Computed values

CuAl2-type chromium diantimonide, ferromagnetic (110) sheets with alternating magnetization
functional: MS2
theoretical band gap: 0.00 eV
expt.: CrSb2 (Pnnm): band gap 0.14 eV (200 to 260 K, thermal gap, resistivity versus temperature)

cubic perovskite strontium titanate, +2% [110] uniaxial strain, lateral dimensions fixed
functional: HSE06 hybrid DFT
theoretical band gap: 3.25 eV
expt.: unstrained SrTiO3 (Pm-3m): band gap 3.2 eV (powder, photoelectrochemical photocurrent spectrum)

ordered InGa0.5Al0.5O3 [P-6m2]
functional: DFT (PBE)
theoretical band gap: 1.64 eV

TaVO5 [Pnma], (001) plane strained biaxially by -2.4%
functional: r2SCAN meta-GGA
theoretical band gap: 2.52 eV

CsKTeCl6 [F-43m], (111) plane strained biaxially by +1.5%
functional: HSE06 hybrid DFT
theoretical band gap: 3.53 eV

AlBNP [P3m1], in the GaBNP lattice
functional: DFT (PBE)
theoretical band gap: 1.16 eV

pyrochlore Lu2Ti2O7 [Fd-3m]
functional: DFT (PBE)
theoretical band gap: 2.52 eV

pyrochlore lanthanum hafnate
functional: PBE0@PBE
theoretical band gap: 6.81 eV
expt.: La2Hf2O7 (Fd-3m): band gap 5.6 eV (film, photoconductivity)

ordered CdS0.5Se0.5 [P3m1]
functional: HSE06@PBE
theoretical band gap: 1.51 eV

ordered Rb0.5K0.5Au3S2 [Cm]
functional: DFT (PBEsol)
theoretical band gap: 1.22 eV

AuAg2Sn [Amm2]
functional: DFT (PBE)
theoretical band gap: 0.00 eV

lanthanum tantalate [P-4m2]
functional: HSE06@PBE
theoretical band gap: 3.93 eV

ordered Mg0.5Zn0.5O [P3m1], ordered P3m1 structure with 17% unlike-atom pairs
functional: PBE+D3(BJ)
theoretical band gap: 1.56 eV
expt.: Mg0.5Zn0.5O (alloy, P63mc): band gap 4.5 eV (film)

InAlO3 [R32]
functional: WC
theoretical band gap: 2.47 eV

LiCaGa [P-6m2]
functional: LDA (VWN)
theoretical band gap: 0.00 eV

Ni3Zn3GaSb [Amm2], biaxially strained by +2.4% in the (001) plane, cell otherwise fixed
functional: LAK
theoretical band gap: 0.00 eV

Zn2NBr, sheet, +1% biaxial strain in its plane
functional: DFT (PBE)
theoretical band gap: 0.62 eV

Al2PAs [P-4m2], on the lattice of Ga2PAs
functional: r2SCAN meta-GGA
theoretical band gap: 1.56 eV

NbZrO4 [P4/mmm], +3.6% [110] uniaxial strain, lateral dimensions fixed
functional: TPSS
theoretical band gap: 0.00 eV

In2BN3 [P3m1]
functional: revPBE
theoretical band gap: 0.25 eV

cadmium chloride [R-3m], in the CdBr2 lattice
functional: PBE+D3
theoretical band gap: 3.39 eV
expt.: unstrained CdCl2 (R-3m): band gap 6.4 eV (single crystal, near-normal-incidence reflectance)

AgO4I [I-42m]
functional: HSE06+D3(BJ)
theoretical band gap: 1.65 eV
expt.: AgO4I (I41/a): band gap 1.69 eV (direct)

BaLa2ZrO6 [P21/c], -3% strain applied along the [010] axis
functional: HSE06 hybrid DFT
theoretical band gap: 3.76 eV

PtNi2 [Cmmm]
functional: WC
theoretical band gap: 0.00 eV

CdPbO2, free-standing 2D crystal, isotropic in-plane strain of -2%
functional: HSE03
theoretical band gap: 2.16 eV

LuOH [Fddd], at 9 GPa
functional: r2SCAN meta-GGA
theoretical band gap: 2.36 eV

molybdenum trioxide, free-standing 2D crystal
functional: DFT (PBE)
theoretical band gap: 1.67 eV

HfCrTaN3 [P3m1]
functional: DFT-LDA
theoretical band gap: 0.00 eV

graphane (CH) [P-3m1], sheared by +3% between the [11-20] and [1-100] axes
functional: HSE06@PBE
theoretical band gap: 4.72 eV

Nb3W4Mo [Cmm2]
functional: vdW-DF
theoretical band gap: 0.00 eV

ordered TlGaS0.75Se1.25 [P3m1], (0001) plane strained biaxially by -1%
functional: PBE+D3(BJ)
theoretical band gap: 0.21 eV

ordered PtSi0.25Ge0.75 [Pm], biaxially strained by -3.6% in the (001) plane, cell otherwise fixed
functional: DFT (PBE)
theoretical band gap: 0.00 eV